Calculations on Th4O4Se3S in I4mm with r2SCAN+D3(BJ) yield a hole effective mass mh* harmonically averaged over directions of 0.387 m_e.
With GGA-PBEsol, we obtain for Cd2Zn2Sn3GeO12 in R3 a hole effective mass mh* harmonically averaged over directions of 2.983 m_e and a mixing energy relative to CdZnSn2O6 and CdZnGe2O6 in the R3 structure of 10.14 meV per atom.
With rVV10, we obtain for orthorhombic germanium monosulfide (remark: doubtful) a hole effective mass mh* harmonically averaged over directions of 0.513 m_e. Experimentally, it has a hole mass of 1.59 m_e (orthorhombic layered, along b, 77 K, ARPES).
With PBE+D3, we obtain for Al4MgZnO8 in F-43m (remark: doubtful) a hole effective mass mh* harmonically averaged over directions of 1.047 m_e.
With r²SCAN, we obtain for H4MgZnO4 in C2/m (remark: doubtful) a hole effective mass mh* harmonically averaged over directions of 1.354 m_e.
Calculations on a two-dimensional structure of Al2TeS with GGA-PBEsol yield a hole effective mass mh* harmonically averaged over directions of 0.205 m_e.
Calculations on La2Zr2O7 in Fd-3m with r²SCAN (remark: doubtful) yield a hole effective mass mh* harmonically averaged over directions of 0.827 m_e.
Calculations on ScIn2AlO6 in R3 with LDA (remark: doubtful) yield a hole effective mass mh* harmonically averaged over directions of 2.442 m_e.
With r²SCAN, we obtain for LuSiGeNbO8 in I-4m2 a hole effective mass mh* harmonically averaged over directions of 3.752 m_e, a GH of 97.28 GPa, a polycrystalline Young's modulus (Hill) of 253.7 GPa, a C11 of 391.5 GPa, a C12 of 74.50 GPa and a C13 of 144.9 GPa.
With r²SCAN, we obtain for Al4PAs2Sb in P3m1 a hole effective mass mh* harmonically averaged over directions of 0.289 m_e.
With PBE+D3(BJ), we obtain for a two-dimensional structure of Hf2ZrS2Se4 in Cm (1L) a hole effective mass mh* harmonically averaged over directions of 0.193 m_e.
With LDA, we obtain for a two-dimensional structure of alpha-mercury(II) iodide (2L) a hole effective mass mh* harmonically averaged over directions of 0.932 m_e.
With PBE+D3(BJ), we obtain for As2Sb2SeS2Te3 in P-1 (remark: doubtful: the gap is so narrow that the bands may be inverted) a hole effective mass mh* harmonically averaged over directions of 0.190 m_e.
With r2SCAN+D4, we obtain for Na3LiH4 in Pm-3m a hole effective mass mh* harmonically averaged over directions of 1.066 m_e, a GH of 24.69 GPa, a polycrystalline Young's modulus (Hill) of 56.37 GPa and a maximum zone-centre vibrational frequency of the computational cell of 953.2 1/cm.
With r²SCAN, we obtain for Sr2ZrSnO6 in I4/m (remark: doubtful) a hole effective mass mh* harmonically averaged over directions of 2.265 m_e.
Calculations on MgZnSnO4 in Imma with PW91 (remark: doubtful) yield a hole effective mass mh* harmonically averaged over directions of 2.233 m_e.
Calculations on TiBrCl in P4/nmm with LDA yield a hole effective mass mh* harmonically averaged over directions of 1.725 m_e, a C11 of 50.63 GPa, a C12 of 136.2 GPa, a C13 of 12.57 GPa, a C33 of 173.8 GPa and a C44 of 13.44 GPa.
With GGA-PBEsol, we obtain for Zn4S3Se in Pmm2 (remark: doubtful) a hole effective mass mh* harmonically averaged over directions of 0.329 m_e.
Calculations on MgCdPb2O4 in I4mm with rVV10 (remark: doubtful: the gap is so narrow that the bands may be inverted) yield a hole effective mass mh* harmonically averaged over directions of 1.133 m_e.
With r2SCAN+rVV10, we obtain for Mg4Zn3O7 in C2/m a hole effective mass mh* harmonically averaged over directions of 1.417 m_e.
With GGA-PBE, we obtain for Rb2CdI2Cl2 in I4/mmm (remark: doubtful) a hole effective mass mh* harmonically averaged over directions of 1.486 m_e.
Calculations on PbZnTe2 in P63mc with LDA (remark: doubtful: the gap is so narrow that the bands may be inverted) yield a hole effective mass mh* harmonically averaged over directions of 0.284 m_e.
Calculations on NaLiI6O16 in P-4 with AM05 (remark: doubtful) yield a hole effective mass mh* harmonically averaged over directions of 3.572 m_e.
With r²SCAN, we obtain for TiSnSi2O8 in P3m1 a hole effective mass mh* harmonically averaged over directions of 1.723 m_e.
Calculations on In4AlGaP3As3 in Cm with TPSS yield a hole effective mass mh* harmonically averaged over directions of 0.095 m_e and a mixing energy relative to In4Ga2P3As3 and In4Al2P3As3 in the Cm structure of 0.469 meV per atom.
With rSCAN, we obtain for lithium thiogermanate in Cmcm (remark: doubtful) a hole effective mass mh* harmonically averaged over directions of 1.136 m_e.
With GGA-PBE, we obtain for Sc2AlGaO6 in Cm (remark: doubtful) a hole effective mass mh* harmonically averaged over directions of 2.323 m_e.
Calculations on a two-dimensional structure of SnGe3Se4 in P21/m (2L) with LDA yield a hole effective mass mh* harmonically averaged over directions of 0.265 m_e.
With TASK, we obtain for MgCdCo4O8 in F-43m a hole effective mass mh* harmonically averaged over directions of 3.669 m_e.
Calculations on a two-dimensional structure of MoSSe in Imm2 (1L) with PBE+D3(BJ) yield a hole effective mass mh* harmonically averaged over directions of 0.631 m_e.
With GGA-PBEsol, we obtain for RbBS3 in P21/c a hole effective mass mh* harmonically averaged over directions of 1.428 m_e.
Calculations on InAlO3 in Cm with GGA-PBEsol (remark: doubtful) yield a hole effective mass mh* harmonically averaged over directions of 3.323 m_e.